r2SCAN meta-GGA predicts that rhombohedral Mo₃Se₄ (space group R3̄, #148) has a theoretical density of 6.46 g/cc, an E_compound − E_competing phases of 38 meV/atom, an energy of cohesion of 4.46 eV atom⁻¹ and a density of states at the Fermi energy of 0.51 per eV per atom. In experiments on it, the density is 6.8 g/cm³ (X-ray density from lattice parameters).
HSE06 hybrid DFT gives MgCdZn2Te4 (space group I-4) a calculated E_gap of 2.3 eV.
r2SCAN meta-GGA gives interstitial Co in Zr2TaC3 (space group I4/mmm) a Co binding energy (one added atom) of -3.76 eV, a relaxation volume of one Co interstitial of 16.3 Å3 and a change in the cell's net magnetic moment due to a single cobalt interstitial of 0.00 Bohr magnetons.
r2SCAN+rVV10 predicts that rhombohedral Ba₂N (space group R3̄m, #166) has a V/N of 35 Å3/atom. Experimentally, it has a volume of 35.03 Å³/atom (293 K, diffraction).